DFT results

| Crystal | Symmetry | System | Theory | Remark | Magnetic moment [μB per atom] | measured |
|---|---|---|---|---|---|---|
| VInO2 | R-3m | - | MS-B86bl | - | 0.5 | - |
| BaVNiSb$_{2}$ | No. 119 | - | DFT-PBEsol | - | 0.2 | - |
| CoNi$_{2}$ | No. 139 | -1% isotropic strain within the (001) plane | DFT-r2SCAN | - | 1.1 | - |
| Ti$_{3}$Mn$_{2}$Fe | No. 123 | -1.5% isotropic strain within the (001) plane | DFT (LDA) | - | 0.0 | - |
| MnRu$_{2}$Sn | No. 166 | cell parameters taken from MnRu$_{2}$Ga | rev-vdW-DF2 | - | 0.0 | - |
| Ba$_{2}$RuInO$_{6}$ | No. 225 | +0.5% isotropic strain within the (111) plane | B1WC | not the ground state | 0.3 | - |
| ScZrMn$_{4}$ | No. 216 | - | DFT-PBEsol | - | 0.3 | - |
| TiVSn$_{2}$O$_{8}$ | No. 71 | - | DFT-PBEsol | - | 0.1 | - |
| CaCuF$_{6}$ | No. 148 | +1.6% isotropic strain within the (0001) plane | DFT-HSE06 | - | 0.1 | - |
| Ni$_{4}$Cu$_{3}$ | No. 146 | - | DFT (LDA) | - | 0.2 | - |
| RuCo$_{8}$ | No. 139 | - | DFT (LDA) | - | 1.3 | - |
| L10 NiFe | P4/mmm | +0.5% biaxial strain in the (110) plane | HSE03 | - | 2.1 | unstrained Fe0.5Ni0.5 (alloy, Fm-3m): saturation moment per atom 1.69 μB (experimental value quoted from Swartzendruber et al.) |
| VPd5 | Cmmm | - | DFT (LDA) | - | 0.1 | - |
| D03-ordered triiron aluminide | - | +1% isotropic strain within the (001) plane | r2SCAN+SOC | - | 1.8 | unstrained Fe3Al (Fm-3m): saturation moment per atom 1.3 μB |
| Sc$_{2}$TiGaO | No. 123 | - | DFT-HSE06 | - | 0.3 | - |
| beta-manganese monoboride | - | +1% isotropic strain within the (100) plane | TM | - | 1.0 | unstrained MnB (Pnma): saturation moment per atom 0.9153 μB (polycrystal, 96.2% dense, 5 K, SQUID magnetometry) |